First-principles data

GGA-PBE run on PbO in Pmn21, orthorhombic, 2D sheet, N = 2 layers finished: calculated lowest direct bandgap = 2.110 eV [experiment: bulk PbO (P4/nmm): smallest direct gap 2.84 eV (300 K, optical absorption)]
HSE06@PBE run on MoSeTe in P-3m1, trigonal finished: calculated lowest direct bandgap = 1.764 eV
HSE06@PBE run on (010) Ga2AlPAs2 surface in Imm2, orthorhombic, 8.0-Å-thick slab finished: calculated lowest direct bandgap = 2.197 eV
optB88-vdW run on Nb2SeS3Br4 in Cm, monoclinic, 2D sheet, 1-layer finished: calculated lowest direct bandgap = 1.477 eV
DFT-LDA run on AlCl3 in C2/m, monoclinic, 2D sheet, N = 2 layers finished: calculated lowest direct bandgap = 5.384 eV
GGA-PBE run on (10-10) wurtzite InSb surface in P63mc, hexagonal, 8.0-Å-thick slab finished: calculated lowest direct bandgap = 0.842 eV [experiment: bulk InSb (zincblende, F-43m): band gap 0.18 eV (298 K)]
HSE06@PBE run on InBPSb in P3m1, trigonal finished: calculated lowest direct bandgap = 1.056 eV
HSE03 run on BeSiP2, (11-20) film, about 11 Å thick (on the ordered crystal's own axes), with As for the outermost P finished: calculated lowest direct bandgap = 1.391 eV
DFT-LDA run on Sb2Te3 in R-3m, sheet, 2 layers finished: calculated lowest direct bandgap = 0.413 eV
HSE06@PBE run on (001) Rb5H4Cl surface in I4/mmm, tetragonal, 9.3-Å-thick slab finished: calculated lowest direct bandgap = 3.465 eV
GGA-PBE run on (10-10) wurtzite CdS surface, 14.3-Å-thick slab finished: calculated lowest direct bandgap = 1.431 eV [experiment: bulk CdS (wurtzite, P63mc): band gap 2.42 eV (at Γ)]
DFT-LDA run on (010) Cd2Hg3ZnTe6 surface in Cm, monoclinic, 20.2-Å-thick slab finished: calculated lowest direct bandgap = 0.550 eV
r²SCAN run on chalcopyrite CdGeP2 in I-42d, tetragonal finished: calculated lowest direct bandgap = 1.295 eV [experiment: band gap 1.8 eV (0 K)]
r2SCAN+D3(BJ) run on Sn2GeSSe5 in Cm, sheet, 2 layers finished: calculated lowest direct bandgap = 0.695 eV
GGA-PBE run on PbSb2O6-type SrSb2O6 finished: calculated lowest direct bandgap = 3.057 eV
HSE06@PBE run on 1T-HfS2, 2D sheet, N = 3 layers finished: calculated lowest direct bandgap = 2.942 eV